Calculated properties

| Crystal | Symmetry | Theory | Result | measured |
|---|---|---|---|---|
| Rb3Ce2PuSe6 | C2/m | r²SCAN+rVV10 shifted to the HSE06 gap | calculated E_onset − E_g 0.34 eV; direct optical absorption onset E_onset at 10 μm⁻¹ 4.57 eV; direct-transition absorption coefficient α(589 nm) 0.00 per μm; ideal PCE at 0.5 μm absorber thickness (direct transitions only) 3.2 % | - |
| Y3MnFe8 | R3m | r2SCAN meta-GGA | ΔE_f 0.1 eV atom⁻¹ | - |
| AgMgF6 | P-1 | HSE06 hybrid DFT | largest magnitude of the magnetisation integrated over one Ag-centred atomic sphere 0.41 Bohr magnetons; largest magnitude of the magnetisation integrated over one F-centred atomic sphere 0.22 Bohr magnetons | - |
| tetragonal Pd₆NiCo | P4/mmm, #123 | r2SCAN meta-GGA | volume 14 Å3/atom | - |
| tetragonal GaPt₉Ti₂ | P4/mmm, #123 | r2SCAN meta-GGA | calculated E_g^SOC 0.00 eV | - |
| cubic Ta₃Zr₃N | Fd3̄m, #227 | r2SCAN meta-GGA | spectral position of the reflectivity minimum 580 nm; reflectivity at the bottom of the spectral dip 52 % | - |
| monoclinic RuZrSc₃ | C2/m, #12 | r2SCAN meta-GGA | D(E_F) 0.69 per eV per atom | - |
| tetragonal AlRu₅Nb₂Si₂ | P4/mbm, #127 | r2SCAN meta-GGA | imaginary dielectric function ε_2 (interband only) at 0.5 eV 13; imaginary dielectric function ε_2 (interband only) at 0.75 eV 24; imaginary dielectric function ε_2 (interband only) at 1 eV 30; imaginary dielectric function ε_2 (interband only) at 1.25 eV 28; imaginary dielectric function ε_2 (interband only) at 1.5 eV 33; imaginary dielectric function ε_2 (interband only) at 2 eV 24 | - |
| monoclinic PuCu₂Li₂S₄ | C2/m, #12 | r²SCAN shifted to the HSE06 gap | principal refractive index at 589 nm (19° from a) 2.41; real part of the refractive index for E ∥ b at 589 nm 2.19; index of refraction at 589 nm for light polarized 14° from the c-axis 2.55 | - |
| Y4ScPd5 | P4/mmm | r2SCAN meta-GGA | imaginary dielectric function ε_2 (interband only) at 0.5 eV 13; imaginary dielectric function ε_2 (interband only) at 0.75 eV 5.5; imaginary dielectric function ε_2 (interband only) at 1 eV 6.0; imaginary dielectric function ε_2 (interband only) at 1.25 eV 12; imaginary dielectric function ε_2 (interband only) at 1.5 eV 13; imaginary dielectric function ε_2 (interband only) at 2 eV 7.1 | - |
| orthorhombic Ga₉Co₄Ti₁₁ | Cmmm, #65 | r2SCAN meta-GGA | avg. Bader vol. (Ti) 11.1 Å^3; avg. Bader vol. (Co) 15.8 Å^3; avg. Bader vol. (Ga) 18.6 Å^3 | - |
| triclinic Ti₂ZrCaO₇ | P1̄, #2 | r2SCAN meta-GGA | mean net atomic charge of Ca from Bader analysis 1.62 e; mean net atomic charge of Zr from Bader analysis 2.69 e; mean net atomic charge of Ti from Bader analysis 2.35 e; mean net atomic charge of O from Bader analysis -1.29 e | - |
| orthorhombic TiULiS₄ | Imma, #74 | r2SCAN meta-GGA | magnitude of the U spin magnetic moment with spin-orbit coupling 1.84 Bohr magnetons; magnitude of the Ti spin magnetic moment with spin-orbit coupling 0.74 Bohr magnetons; total spin magnetic moment with spin-orbit coupling 2.91 μB per formula unit | - |
| hexagonal InAuPr | P6̄2m, #189 | r2SCAN meta-GGA | volume 25 Å3/atom | volume = 23.93 Å³/atom (diffraction) |
| trigonal Ga₃CuGd₂ | P3m1, #156 | r2SCAN meta-GGA | ΔE_f -0.6 eV atom⁻¹ | - |
| monoclinic NbMnS₄ | P2/m, #10 | r²SCAN+rVV10 | Mn-3d N(E_F) per eV per Mn atom 0.40; Nb-4d N(E_F) per eV per Nb atom 0.74; S-3p N(E_F) per eV per S atom 0.20 | - |
| rhombohedral Ga₂Zn₁₅La₂ | R3̄m, #166 | r2SCAN meta-GGA | 400–700 nm absorption cross section per volume of a sphere in water in the small-particle limit 8.7 μm²/μm³; 700–1350 nm absorption cross section per volume of a sphere in water in the small-particle limit 3.2 μm²/μm³ | - |
| monoclinic NiMnP₂O₈ | P2₁/m, #11 | HSE06 hybrid DFT | calculated smallest direct gap 2.07 eV | - |
| α-ZnK₂Br₄ | - | HSE06 hybrid DFT | calculated band gap 5.0 eV | - |
| orthorhombic CaTeO₄ | Pbcn, #60 | r²SCAN + SOC | spin-splitting energy ΔE (VB) 0.00 meV; coefficient α of the SOC-induced valence-band spin splitting 0.00 eV Å; conduction band spin-splitting energy 0.00 meV; CB spin-splitting coefficient α 0.00 eV Å | - |
| orthorhombic PdBiAgSe₃ | P2₁2₁2₁, #19 | r²SCAN+rVV10 | per-atom electron population of the occupied Ag(4d) states 9.8; VBM-referenced center of mass of the occupied Ag 4d partial DOS -3.75 eV; per-atom electron population of the occupied Bi(6s) states 1.9; VBM-referenced center of mass of the occupied Bi 6s partial DOS -10.48 eV; per-atom electron population of the occupied Bi(6p) states 2.4; per-atom electron population of the occupied Pd(4d) states 9.0 | - |
| tetragonal NpCs₂Cl₄F₂ | I4/mmm, #139 | r²SCAN+U | depth of the other spin channel's band edge below the valence band maximum 0.93 eV; width of the fully spin-polarized energy window above the CBM 0.47 eV | - |
| C6H6NO6P | P21 | HSE06 hybrid DFT | calculated band gap 3.8 eV | - |
| rhombohedral RhLaBr | R3̄m, #166 | r²SCAN+rVV10 | shortest Rh–Rh distance 2.50 Å; d_NN(La–Rh) 3.10 Å; d_NN(La–Br) 3.12 Å | - |